Computed values

With SevenNet-0 (machine-learned potential), we obtain for GeO2 [C2/c] a mean atomic volume of 17 Å^3/atom. Experiment gives GeO2 (P42/mnm) a volume of 9.22 Å³/atom (diffraction).
Calculations on GeHf5N8 [Pm] with PET-MAD-S 1.6 (machine-learned potential) yield a min. optical phonon freq. at Γ (imag. as negative) of 57.21 cm-1.
Calculations on a 2D form of Bi2Te3 with PBEsol yield a min. optical phonon freq. at Γ (imag. as negative) of 38.59 cm-1.
With MACE-MPA-0 (machine-learned potential), we obtain for RbKCl2 [P4/mmm] (+1.5% uniaxial strain along [100]) a strain energy per atom of 0.576 meV/atom and an axial stress under uniaxial loading (tensile positive) of 0.353 GPa.
With SevenNet-0 (machine-learned potential), we obtain for TiFe3O6 [R3] (+2% biaxial strain in the (0001) plane) a strain energy per atom of 6.851 meV/atom and an average in-plane stress (σ_xx + σ_yy)/2 (tensile > 0) of 5.209 GPa.
Calculations on BaInO2I [Cmcm] with PBEsol yield a min. optical phonon freq. at Γ (imag. as negative) of 50.19 cm-1.
Calculations on MnFe2Pd3Ni6 [Pm] (-1.5% uniaxial strain along [001]) with PBEsol yield a unit cell dimension a of 5.128 Å, a b-axis lattice constant of 3.648 Å, a lattice constant c of 7.974 Å, a D_calc of 9.794 g/cm^3, a mean nearest-neighbour (NN) spacing of 2.473 Å and a shortest bond length from Pd to its first coordination sphere of 2.495 Å.
With PBEsol, we obtain for Hf5N5O2 [C2/m] a mean atomic volume of 11 Å^3/atom.
With GW (G₀W₀@PBE), we obtain for WMoTe4 [P-6m2] a calculated E_g^dir of 1.239 eV.
With rigid-ion Morse (force field), we obtain for Ba2SnTiO6 [P4mm] (remark: doubtful) an E − E(Pmm2) of -3.96 meV/atom.
Calculations on CuAu-ordered GaAlN2 with MACE-MPA-0 (machine-learned potential) yield a total energy with respect to the R3m-ordered phase of -0.727 meV/atom.
With MACE-MPA-0 (machine-learned potential), we obtain for Pb2RuHfO6 [I4/m] a formation energy of -1.9 eV per atom.